Simulation summary

DFT-PBEsol run on RuLiN (P6₃mc) (remark: without LO-TO splitting) finished: maximum zone-center phonon frequency (no LO-TO splitting) = 653 1/cm
DFT-r2SCAN run on BaHg (Pm-3m), +2% biaxial strain in the (001) plane (remark: without LO-TO splitting) finished: maximum zone-center phonon frequency (no LO-TO splitting) = 67 1/cm
DFT (LDA) run on BiSbSe3 (R3m) (remark: without LO-TO splitting) finished: maximum zone-center phonon frequency (no LO-TO splitting) = 195 1/cm
DFT-r2SCAN run on hcp Cu (P63/mmc) (remark: without LO-TO splitting) finished: maximum zone-center phonon frequency (no LO-TO splitting) = 255 1/cm
optB88-vdW run on rhombohedral Sb2Se3 (R-3m) (remark: without LO-TO splitting) finished: maximum zone-center phonon frequency (no LO-TO splitting) = 199 1/cm; vs experiment: Sb2Se3 (orthorhombic Pbnm, Pnma): highest zone-centre phonon 213.3 cm⁻¹ (single crystal, Raman spectroscopy)
PBE+D3(BJ) run on Ti₂CS₂ (I4/mmm) (remark: without LO-TO splitting) finished: maximum zone-center phonon frequency (no LO-TO splitting) = 584 1/cm
MACE-MPA-0 (machine-learned potential) run on CdSnSeTe (R3m) (remark: without LO-TO splitting) finished: maximum zone-center phonon frequency (no LO-TO splitting) = 124 1/cm
PBE+D3(BJ) run on moncheite (PtTe₂), +2% biaxial strain in the (10-10) plane, other dimensions held (remark: without LO-TO splitting) finished: maximum zone-center phonon frequency (no LO-TO splitting) = 165 1/cm
rev-vdW-DF2 run on HfI₄ (P2/c) (remark: without LO-TO splitting) finished: maximum zone-center phonon frequency (no LO-TO splitting) = 193 1/cm
DFT-PBE run on CuCoAl2 (P4/mmm) (remark: without LO-TO splitting) finished: maximum zone-center phonon frequency (no LO-TO splitting) = 359 1/cm
DFT-PBE run on wurtzite AlP (remark: without LO-TO splitting) finished: maximum zone-center phonon frequency (no LO-TO splitting) = 426 1/cm
PET-OMAD-S (machine-learned potential) run on lonsdaleite Ge (remark: without LO-TO splitting) finished: maximum zone-center phonon frequency (no LO-TO splitting) = 285 1/cm; vs experiment: highest zone-centre phonon 299 cm⁻¹ (4-layer polytype, powder, Raman)
PET-MAD-S 1.6 (machine-learned potential) run on Hg₅Ca (F-43m) (remark: without LO-TO splitting) finished: maximum zone-center phonon frequency (no LO-TO splitting) = 125 1/cm
DFT-PBE run on TaSi (Cmmm) (remark: without LO-TO splitting) finished: maximum zone-center phonon frequency (no LO-TO splitting) = 385 1/cm
DFT-r2SCAN run on NbTa₄P₅ (P-6m2) (remark: without LO-TO splitting) finished: maximum zone-center phonon frequency (no LO-TO splitting) = 403 1/cm
rigid-ion Morse (force field) run on NiO (Fm-3m), at 15 GPa (remark: without LO-TO splitting) finished: maximum zone-center phonon frequency (no LO-TO splitting) = 432 1/cm; vs experiment: NiO (Fm-3m): highest zone-centre phonon 399 cm⁻¹ (at room temperature, by infrared reflectivity, on a single crystal)
DFT-PBE run on AlYO₃ (R-3c) (remark: without LO-TO splitting) finished: maximum zone-center phonon frequency (no LO-TO splitting) = 739 1/cm
DFT-PBE run on BaCaTi2O6 (P4mm), on the lattice of BaSrTi2O6 (remark: without LO-TO splitting) finished: maximum zone-center phonon frequency (no LO-TO splitting) = 713 1/cm
DFT-PBEsol run on L12 Pt₃Fe (Pm-3m) (remark: not the ground state; without LO-TO splitting) finished: maximum zone-center phonon frequency (no LO-TO splitting) = 195 1/cm
DFT-PBEsol run on WSi₃C₄ (P3m1) (remark: without LO-TO splitting) finished: maximum zone-center phonon frequency (no LO-TO splitting) = 818 1/cm
MACE-MPA-0 (machine-learned potential) run on Li2TaNbSe6 (R3) (remark: without LO-TO splitting) finished: maximum zone-center phonon frequency (no LO-TO splitting) = 276 1/cm
SevenNet-l3i5 (machine-learned potential) run on rutile GeO2 (P42/mnm) (remark: without LO-TO splitting) finished: maximum zone-center phonon frequency (no LO-TO splitting) = 793 1/cm; vs experiment: highest zone-centre phonon 873 cm⁻¹ (rutile-type, 300 K, micro-Raman spectroscopy)
PET-OMat-S (machine-learned potential) run on CuNiMo (P3m1) (remark: without LO-TO splitting) finished: maximum zone-center phonon frequency (no LO-TO splitting) = 253 1/cm
PET-OMat-S+D3(BJ) (machine-learned potential) run on AlIn₂SbAs₂ (P3m1), -0.8% biaxial strain in the (0001) plane (remark: without LO-TO splitting) finished: maximum zone-center phonon frequency (no LO-TO splitting) = 345 1/cm